crystal, space group, case, method, remark, result, lab value
TaNbP₂, Imm2, -, DFT (PBE), -, G_VRH 117.1 GPa; Young's modulus (Voigt–Reuss–Hill average) 293.0 GPa; Hill-averaged Poisson ratio 0.251; aggregate compressional wave velocity V_P 6.346 km/s; polycrystalline transverse sound velocity 3.659 km/s; Debye temperature derived from elastic moduli 480.6 K, -
InGa₄AlP₆, R3, -, MACE-MPA-0 (machine-learned potential), -, G_VRH 40.36 GPa; Young's modulus (Voigt–Reuss–Hill average) 103.8 GPa; C11 133.4 GPa; C12 57.92 GPa; C13 44.42 GPa; C33 166.6 GPa, -
MoO₃ (molybdic oxide), Pm-3m, -, PET-OMAD-S (machine-learned potential), -, G_VRH 115.2 GPa; Young's modulus (Voigt–Reuss–Hill average) 293.4 GPa; C11 559.6 GPa; C12 45.06 GPa; C44 62.63 GPa; Hill-averaged Poisson ratio 0.274, -
Ba2ZrTaO6, P4/mmm, -, MACE-MPA-0 (machine-learned potential), -, G_VRH 75.39 GPa; Young's modulus (Voigt–Reuss–Hill average) 193.6 GPa; C11 245.0 GPa; C12 112.8 GPa; C13 88.06 GPa; C33 275.5 GPa, -
Li₂BiNbS₆, R-3, -, SevenNet-l3i5 (machine-learned potential), -, G_VRH 12.39 GPa; Young's modulus (Voigt–Reuss–Hill average) 31.24 GPa; C11 34.04 GPa; C12 10.08 GPa; C13 17.88 GPa; C33 38.52 GPa, -
TaSbO₅, Cmmm, -, SevenNet-l3i5 (machine-learned potential), -, G_VRH 73.23 GPa; Young's modulus (Voigt–Reuss–Hill average) 194.1 GPa; maximum zone-centre vibrational frequency of the computational cell 940.6 cm^-1; configurational energy (Cmcm ordering taken as zero) 5.447 meV/atom; Hill-averaged Poisson ratio 0.325; aggregate compressional wave velocity V_P 6.628 km/s, -
rocksalt tantalum(IV) carbide, Fm-3m, -, PET-OMat-S (machine-learned potential), -, G_VRH 178.6 GPa; Young's modulus (Voigt–Reuss–Hill average) 452.4 GPa; C11 667.0 GPa; C12 151.3 GPa; C44 139.2 GPa, "shear modulus 216 GPa (room-temperature experiment of Brown et al. 1966), Young's modulus 560 GPa, C11 550 GPa (B1, single crystal, neutron data), C12 150 GPa (B1, single crystal, neutron data), C44 190 GPa (B1, single crystal, neutron data)"
Sn₃TeSe₃S₂, R3, -, PET-OMAD-S (machine-learned potential), -, G_VRH 15.78 GPa; Young's modulus (Voigt–Reuss–Hill average) 39.15 GPa; C11 94.99 GPa; C12 29.12 GPa; C13 11.79 GPa; C33 16.03 GPa, -
rocksalt zinc monoxide, Fm-3m, -, PBEsol+D3, -, G_VRH 88.73 GPa; Young's modulus (Voigt–Reuss–Hill average) 232.7 GPa; ΔE relative to P42/mnm -34.75 meV/atom; Hill-averaged Poisson ratio 0.311; aggregate compressional wave velocity V_P 6.737 km/s, "ZnO (P63mc): Young's modulus 120 GPa (303 K), longitudinal speed of sound 6350 m/s; ZnO (hexagonal, P63mc): Poisson's ratio 0.358 (293 K, polycrystal average from single-crystal data); ZnO (wurtzite, P63mc): shear modulus 44 GPa (ceramic)"
rocksalt europium monotelluride, -, -, MACE-MPA-0 (machine-learned potential), -, G_VRH 24.42 GPa; Young's modulus (Voigt–Reuss–Hill average) 60.53 GPa; C11 94.81 GPa; C12 10.67 GPa; C44 16.68 GPa; Hill-averaged Poisson ratio 0.239, "C11 93.6 GPa (77.6 K), C12 6.7 GPa (single crystal, 77.6 K, ultrasonic velocities), C44 16.3 GPa (single crystal, 77.6 K, ultrasonic velocities)"
Y₂Sc₅GaN₈, P4/mmm, -, PET-MAD-S 1.6 (machine-learned potential), -, G_VRH 136.3 GPa; Young's modulus (Voigt–Reuss–Hill average) 326.0 GPa; C11 344.3 GPa; C12 76.40 GPa; C13 97.22 GPa; C33 381.3 GPa, -
ZnSiO₃ (zinc metasilicate), C2/m, -, MACE-MPA-0 (machine-learned potential), -, G_VRH 53.56 GPa; Young's modulus (Voigt–Reuss–Hill average) 145.0 GPa; Hill-averaged Poisson ratio 0.354; aggregate compressional wave velocity V_P 7.062 km/s; polycrystalline transverse sound velocity 3.358 km/s; Debye temperature derived from elastic moduli 523.9 K, -
MoTi2C2Si, P-6m2, -, PET-OMat-S (machine-learned potential), -, G_VRH 124.7 GPa; Young's modulus (Voigt–Reuss–Hill average) 311.4 GPa; C11 347.3 GPa; C12 108.3 GPa; C13 147.7 GPa; C33 356.7 GPa, -
TaVMoC₂, R3m, -, PET-OMat-S (machine-learned potential), -, G_VRH 127.5 GPa; Young's modulus (Voigt–Reuss–Hill average) 328.1 GPa; C11 444.8 GPa; C12 133.9 GPa; C13 180.2 GPa; C33 424.8 GPa, -
Sr (strontium), Fm-3m, -, DFT (PBE), -, G_VRH 6.09 GPa; Young's modulus (Voigt–Reuss–Hill average) 15.61 GPa; C11 15.18 GPa; C12 10.26 GPa; C44 10.99 GPa; Hill-averaged Poisson ratio 0.281, "shear modulus 6.03 GPa (α (A1), 298 K), Young's modulus 15.7 GPa (fcc, 300 K, annealed), C11 17 GPa (from measured phonon spectra), C12 12.04 GPa (from measured phonon spectra), C44 9.9 GPa (from measured phonon spectra), Poisson's ratio 0.28 (fcc, polycrystal)"
TaNbC2, P3m1, -, DFT (PBE), -, G_VRH 104.7 GPa; Young's modulus (Voigt–Reuss–Hill average) 274.8 GPa; energy relative to the P-6m2 ordering with 33% unlike pairs -0.625 meV/atom, -
ScInS₂Te, Imm2, -, DFT (PBE), -, G_VRH 4.87 GPa; Young's modulus (Voigt–Reuss–Hill average) 12.91 GPa; Hill-averaged Poisson ratio 0.326; aggregate compressional wave velocity V_P 2.334 km/s; polycrystalline transverse sound velocity 1.185 km/s, -
PtAu, P-6m2, -, EAM (force field), doubtful: it relaxed to a cell whose proportions differ from the given one's by over 8%, G_VRH 40.23 GPa; Young's modulus (Voigt–Reuss–Hill average) 111.6 GPa; relative energy E_rel vs. the CuPt-type polymorph 16.32 meV/atom; Hill-averaged Poisson ratio 0.388; aggregate compressional wave velocity V_P 3.395 km/s; polycrystalline transverse sound velocity 1.455 km/s, -
rutile hafnium dioxide, P4₂/mnm, -, r2SCAN meta-GGA, doubtful: two programs disagree under PBEsol, G_VRH 112.2 GPa; Young's modulus (Voigt–Reuss–Hill average) 290.5 GPa; C33 506.7 GPa; Hill-averaged Poisson ratio 0.294, "HfO2 (P21/c): shear modulus 109.2 GPa (powder, sonic resonance at room temperature); HfO2 (monoclinic, P21/c): Young's modulus 240 GPa (298 K); HfO2 (phase not stated): Poisson's ratio 0.2"
InGaAs₂, P3m1, -, DFT (PBE), doubtful, G_VRH 28.39 GPa; Young's modulus (Voigt–Reuss–Hill average) 72.24 GPa; C11 90.73 GPa; C12 39.16 GPa; C13 25.08 GPa; C33 116.1 GPa, -
AgCu₅Sn₂, Pm, -, PET-OMAD-S (machine-learned potential), -, G_VRH 38.23 GPa; Young's modulus (Voigt–Reuss–Hill average) 102.7 GPa, -
Ni₃HgC, Pm-3m, -, PET-OMat-S (machine-learned potential), -, G_VRH 55.27 GPa; Young's modulus (Voigt–Reuss–Hill average) 151.1 GPa; C11 296.6 GPa; C12 136.0 GPa; C44 42.87 GPa, -
CsTlF₂, P4/mmm, -, PET-MAD-S 1.6 (machine-learned potential), -, G_VRH 11.86 GPa; Young's modulus (Voigt–Reuss–Hill average) 31.46 GPa; C11 43.44 GPa; C12 29.72 GPa; C13 16.44 GPa; C33 59.56 GPa, -
orthorhombic strontium dihydride, -, -, MACE-MPA-0 (machine-learned potential), -, G_VRH 21.78 GPa; Young's modulus (Voigt–Reuss–Hill average) 53.96 GPa; Hill-averaged Poisson ratio 0.239; aggregate compressional wave velocity V_P 4.405 km/s; polycrystalline transverse sound velocity 2.582 km/s; Debye temperature derived from elastic moduli 344.1 K, -
SiC (carborundum), F-43m, cell parameters taken from GeC, PBEsol+D3, -, G_VRH 155.0 GPa; Young's modulus (Voigt–Reuss–Hill average) 325.6 GPa; C11 282.1 GPa; C12 40.01 GPa; C44 182.9 GPa, "unstrained SiC (3C, F-43m): C44 251 GPa (Brillouin spectroscopy); unstrained SiC (F-43m): Young's modulus 414 GPa (polycrystal, chemically vapor-deposited); unstrained SiC (cubic, F-43m): C11 390 GPa; unstrained SiC (β, F-43m): shear modulus 186 GPa, C12 142 GPa (single crystal, 298 K)"
Sc₃GaAl₂N₆, Cm, -, MACE-MPA-0 (machine-learned potential), -, G_VRH 54.55 GPa; Young's modulus (Voigt–Reuss–Hill average) 145.1 GPa; Hill-averaged Poisson ratio 0.330; aggregate compressional wave velocity V_P 7.549 km/s; polycrystalline transverse sound velocity 3.805 km/s; Debye temperature derived from elastic moduli 546.1 K, -
AgBiAsI, Pmc21, -, PET-OMAD-S (machine-learned potential), doubtful: it relaxed to a cell whose proportions differ from the given one's by over 8%, G_VRH 10.64 GPa; Young's modulus (Voigt–Reuss–Hill average) 28.25 GPa; maximum zone-centre vibrational frequency of the computational cell 173.9 cm^-1; Hill-averaged Poisson ratio 0.327; aggregate compressional wave velocity V_P 2.342 km/s; polycrystalline transverse sound velocity 1.188 km/s, -
L12 Pt₃In, -, -, CHGNet 0.3.0 (machine-learned potential), -, G_VRH 19.58 GPa; Young's modulus (Voigt–Reuss–Hill average) 56.73 GPa; C11 197.9 GPa; C12 177.4 GPa; C44 30.06 GPa; Hill-averaged Poisson ratio 0.449, -
CuPt-ordered In₂PAs, -, -, DFT (PBEsol), -, G_VRH 28.60 GPa; Young's modulus (Voigt–Reuss–Hill average) 73.99 GPa; C11 104.2 GPa; C12 41.93 GPa; C13 33.48 GPa; C33 111.0 GPa, -
2H-aluminum monophosphide, -, -, PET-OMAD-S (machine-learned potential), -, G_VRH 40.24 GPa; Young's modulus (Voigt–Reuss–Hill average) 103.8 GPa; C11 140.9 GPa; C12 60.20 GPa; C13 44.19 GPa; C33 161.5 GPa, -
VGeSi, F222, -, PET-OMat-S (machine-learned potential), -, G_VRH 112.8 GPa; Young's modulus (Voigt–Reuss–Hill average) 272.1 GPa, -
simple cubic elemental tin, -, -, PET-OMAD-S (machine-learned potential), -, G_VRH 15.55 GPa; Young's modulus (Voigt–Reuss–Hill average) 42.24 GPa; C11 120.5 GPa; C12 14.09 GPa; C44 4.51 GPa; Hill-averaged Poisson ratio 0.358, "Sn (I41/amd): shear modulus 18 GPa, Young's modulus 54.3 GPa (polycrystal, 291 K, cast, static or longitudinal vibrations); Sn (beta (white tin), I41/amd): Poisson's ratio 0.33"